DFT results

Compound; Space group; Case; Method; Calculated energy band gap [eV]; experiment
Ta2LiRbO6; Pmm2; -; HSE06 hybrid DFT; 3.66; -
GaHg2CuSe4; I-4; shear strain of +0.75% between the [110] and [001] directions; HISS+SOC; 0.85; -
ScY2ZnN; P4/mmm; -; HSE06 hybrid DFT; 0.00; -
MoW2TaAs4; Pmm2; in the unit cell of TaW2MoP4; HISS; 0.00; -
BaCuAs2; Cmcm; -1.5% biaxial strain in the (001) plane, other dimensions held; HSE12; 0.00; -
MgCN2; R-3m; -; GLLB-SC; 6.35; -
CaN2Cl2; C2/m; +1.6% biaxial strain parallel to (001); HSE06+D3; 7.17; -
ZnPd3; Pm-3m; -0.75% biaxial strain parallel to (001); HSE12; 0.00; -
CoTiGe; P63/mmc; in the unit cell of MnCoGe; HSE06 hybrid DFT; 0.00; -
WMo2Se2Te4; P3m1; -2% biaxial strain in the (0001) plane; DFT-LDA; 0.44; -
CdZn3Mg2S2Se4; P1; -1.5% biaxial strain parallel to (100); HSE06 hybrid DFT; 2.85; -
SnMgLi2S4; P2/m; in the unit cell of Li2MgSnSe4; r2SCAN+SOC; 1.07; -
In2SeBr6; I4/m; -; HSE06 hybrid DFT; 2.37; -
InAuZr4; P2/m; -; HSE06 hybrid DFT; 0.00; -
ZnCdRb2F6; Fm-3m; -; vdW-DF-cx; 3.57; -
Cs2PdH4; I4/mmm; -; HSE06 hybrid DFT; 3.67; -
HfVN2; P-6; on the lattice of NbVN2; HSE06 hybrid DFT; 0.00; -
Al2GaNP2; Imm2; 6 GPa; vdW-DF2; 0.76; -
TaW3Ru2; Cmmm; on the lattice of TaW3Ag2; DFT (PBEsol); 0.00; -
As2SnSe5; P1; -; HSE06+D3(BJ); 1.65; -
V2CdCaO7; C2; -; GW (G0W0 from PBEsol); 5.01; -
GaInB2P3Sb; Cm; in the unit cell of InGaB2As3Sb; r2SCAN-L; 0.00; -
YFrSe2; R-3m; -; r2SCAN meta-GGA; 2.23; -
InNb3; P4/mmm; -; vdW-DF3-opt1; 0.00; InNb3 (Pm-3n): band gap = 0 eV (a metal, no gap)